DFT results

formula  symmetry  experiment  functional  result
Zr3Al  Pm-3m  -  optB88-vdW  Zr spin moment 0.00 μB
C15 ZrCo2  -  -  revPBE  Zr spin moment 0.19 μB; Co spin moment 0.72 μB
CsCl-type ZrCo  -  -  revTPSS  Zr spin moment 0.07 μB; Co spin moment 1.15 μB
C15 ZrFe2  Fd-3m  ordered moment = 0.32 μB (for Zr, opposite to the moments of iron, at 4.2 K, by polarised neutron diffraction, on a single crystal), ordered moment = 2.11 μB (for Fe, leaving out a diffuse negative magnetisation, at 4.2 K, by polarised neutron diffraction, on a single crystal)  r²SCAN+D3  Zr spin moment 0.70 μB; Fe spin moment 2.47 μB
AuBe5-type ZrNi5  F-43m, No. 216  -  DFT-PBEsol  Zr spin moment 0.01 μB; Ni spin moment 0.18 μB
ZrAu2  I4/mmm, No. 139  -  PBE0  Zr spin moment 0.22 μB